Experiment gives undoped La4Ti3O12 (R-3) a band gap of 3.95 eV (powder, diffuse reflectance onset). At the GGA-PBEsol level, Hf_Ti (site 2 of 2) in rhombohedral La₄Ti₃O₁₂ (space group R3̄) (1-in-6 replacement) shows a theoretical largest energy gap near the Fermi level of 2.995 eV and a theoretical energy separation between the highest filled and lowest empty states of 2.995 eV.
According to r2SCAN meta-GGA, orthorhombic MnRe₅Cd₂Ge₄ (space group Cmmm) (remark: not the ground state) has an average distance d_avg from Re to the 10 nearest atoms of 2.679 Å.